Simulation summary

EuMgPtSn (space group No. 216) | PBE | calculated density: 9.43 g/cc | energy above the lowest-energy combination of other phases: 244 meV per atom | cohesive energy: 3.59 eV per atom | DOS(E$_{F}$): 0.60 per eV per atom
NaNi$_{2}$SbO$_{6}$ (space group No. 146) | r2SCAN+U | total magnetic moment per atom: 0.20 μ_B/atom
MoTe$_{2}$ (molybdenum ditelluride) (space group No. 187) | r2SCAN+D4 | atomic volume: 28.5 Å³ per atom; vs expt.: MoTe2 (P63/mmc): volume 24.96 Å³/atom (diffraction)
PbFCl-type EuIF | r2SCAN+rVV10 | calculated density: 6.40 g/cc | energy above the lowest-energy combination of other phases: -77 meV per atom | cohesive energy: 4.65 eV per atom
EuWON$_{2}$ (space group No. 123) | r²SCAN | calculated band-gap energy: 0.00 eV
EuMg$_{2}$In$_{5}$ (space group No. 123) | PBE | atomic volume: 25.3 Å³ per atom
Fe$_{2}$CrO$_{4}$ (chromium ferrite) (space group No. 74) | HSE06 | bandgap calculated with the HSE06 hybrid functional: 1.48 eV
LiBF$_{4}$ (lithium tetrafluoroborate) (space group No. 88) | r2SCAN0 | atomic volume: 10.7 Å³ per atom; vs expt.: LiBF4 (P3121): volume 12.67 Å³/atom (200 K, diffraction)
Cd$_{2}$CrVO$_{6}$ (space group No. 14) | r²SCAN | ΔE$_{f}$: -1.98 eV per atom
TmMgZn (space group No. 189) | PBE | shear modulus of elasticity: 24 GPa | Young's modulus: 64 GPa
Ti$_{2}$CoCu$_{3}$Al$_{2}$ (space group No. 224) | PBE | atomic volume: 13.4 Å³ per atom
TlBi$_{2}$O$_{4}$Cl (space group No. 123) | HSE06 | calculated band-gap energy: 2.41 eV